First-principles data

ZrGe (space group Fm-3m, no. 225) was studied in PBEsol, where its atomic volume equals 19.8 Å³/atom. Sr2Pb2Bi3Cl3 (space group Cm) was studied in LDA, where its atomic volume equals 31.3 Å³/atom. ordered Sc0.5Al0.5N (space group Cm, no. 8) was studied in PBEsol, where its atomic volume equals 11.8 Å³/atom. KAg3 (space group Pm-3m, no. 221) was studied in PBE, where its atomic volume equals 23.2 Å³/atom. Within PBE, NbMo2CN2 (space group P3m1) is found to have an atomic volume of 10.5 Å³/atom. ordered GaSe0.5S0.5 (space group P-3m1, no. 164) was studied in PBE+D3(BJ), where its atomic volume equals 23.0 Å³/atom. In experiments on Cu2O (Pn-3m), the volume is 12.96 Å³/atom (diffraction). Within PBE, cuprite Cu2O is found to have an atomic volume of 13.3 Å³/atom. Within SCAN, Cd12Se9Te2S (space group Cm) is found to have an atomic volume of 29.2 Å³/atom. Within PBEsol, La2TaNbO8 (space group P2, no. 3) is found to have an atomic volume of 13.5 Å³/atom. Experimentally, ZrO2 (P21/c) has a volume of 11.88 Å³/atom (diffraction). Within PET-OMat-S (machine-learned potential), monoclinic ZrO2 is found to have an atomic volume of 12.0 Å³/atom. InGa3P2As2 (space group Pm) was studied in PET-OMAD-S (machine-learned potential), where its atomic volume equals 22.7 Å³/atom. Within PBE, ordered NbAs0.25P0.75 (space group P1, no. 1) is found to have an atomic volume of 16.4 Å³/atom. YSc4Al2N7 (space group Cm) was studied in SevenNet-0 (machine-learned potential), where its atomic volume equals 11.3 Å³/atom. Within PBEsol, W2MoS8O (space group Cmmm, no. 65) is found to have an atomic volume of 26.1 Å³/atom. Fe2CoNi (space group P4/mmm, no. 123) was studied in PET-OMat-S (machine-learned potential), where its atomic volume equals 11.4 Å³/atom. Within Stillinger-Weber (force field), ordered Cd0.75Zn0.25Se (space group P-43m, no. 215) is found to have an atomic volume of 26.4 Å³/atom.